At the r2SCAN level, RbO3F (R3m) shows a V/N of 18.9 Å³/atom.
At the PBE level, ScAlN2 (P4/mmm) (uniaxially strained by -0.5% along [110]) shows a V/N of 10.2 Å³/atom.
At the PBEsol level, rock-salt SrO (Fm-3m) shows a V/N of 16.9 Å³/atom. Experimentally, it has a volume of 14.99 Å³/atom (diffraction).
According to LDA, LiPt3 (Pm-3m) has a V/N of 13.7 Å³/atom.
According to PBE, zinc-blende CdS (under 2 GPa) has a V/N of 25.2 Å³/atom. Experiment gives CdS (F-43m) at ambient pressure a volume of 24.81 Å³/atom (diffraction).
At the r2SCAN level, PbTiS3 (P4mm) shows a V/N of 24.5 Å³/atom.
At the PBEsol level, white tin (Sn) (under 8 GPa) shows a V/N of 24.1 Å³/atom. In experiments on Sn (I41/amd) at ambient pressure, the volume is 27.06 Å³/atom (298 K, diffraction).
According to AM05, NaInO2 (R-3m) (+1.2% biaxial strain in the (0001) plane) has a V/N of 12.8 Å³/atom.